Calculated properties

r2SCAN run on cristobalite-type GeO2 (space group P41212), (100) in-plane biaxial strain of -0.5% finished: lowest optical-branch frequency at the BZ center (negative for an imaginary mode) = 71.90 cm-1, one-third of the trace of the high-frequency dielectric tensor = 2.791, zero-frequency electronic refractive index (directional average) = 1.671 [experiment: unstrained GeO2 (P42/mnm): electronic permittivity = 4.4 (along c); unstrained GeO2 (quartz, P3121): refractive index = 1.735]
HSE12 run on MnFeSi8 (space group Cmmm) finished: magnetic moment per atom = 0.25 μB per atom